First-principles data

r2SCAN+SOC predicts that trigonal CaLa3Al8 (P3m1) has a mean atomic volume of 22.2 Å³/atom.
PET-MAD-S 1.6 (machine-learned potential) predicts that Cs2CaI3Cl (Immm) has a mean atomic volume of 46.5 Å³/atom.
PBEsol gives Cd3ZnSe4 (R3m) a mean atomic volume of 26.6 Å³/atom.
MS-PBEl gives rhombohedral Nb2CoIr3 (R-3m) (remark: doubtful) a mean atomic volume of 14.9 Å³/atom.
HSE06 gives cubic Au (Fm-3m) ([001] axis strained uniaxially by +1.5%) a mean atomic volume of 17.6 Å³/atom. Measurements on unstrained Au (Fm-3m) find a volume of 16.96 Å³/atom (diffraction).
r2SCAN+D3(BJ)-ATM predicts that tetragonal Cd4SSeTe2 (I-42m) has a mean atomic volume of 30.6 Å³/atom.
r²SCAN predicts that Pb4SnSSe4 (R3m) has a mean atomic volume of 28.5 Å³/atom.
N12 gives antiperovskite Sr3NSb a mean atomic volume of 27.2 Å³/atom.